Ba2LaIrO6 in C2/m, +1% biaxial strain in the (001) plane by r2SCAN => volume 15.9 Å³/atom
Ta2GaC in P63/mmc, at 15 GPa by PBEsol => volume 13.1 Å³/atom
Rb6GaBAs4 in C2 by HSE06 => volume 38.7 Å³/atom
Pu2Rh2In in P4/mbm by r2SCAN => volume 21.4 Å³/atom
TaB in Fm-3m by PET-OMAD-S (machine-learned potential) => volume 11.9 Å³/atom; vs measured: TaB (Cmcm): volume = 11.21 Å³/atom (diffraction)
ordered CrTeBr0.5I0.5 in Pmm2, no spin by r²SCAN+rVV10 => volume 26.0 Å³/atom
4H-zinc(II) sulfide by Stillinger-Weber (force field) => volume 19.7 Å³/atom; vs measured: volume = 19.81 Å³/atom (4-layer polytype, diffraction)
BaCuO2 in Cmmm, +1.6% uniaxial strain along [010] by BEEF-vdW => volume 16.2 Å³/atom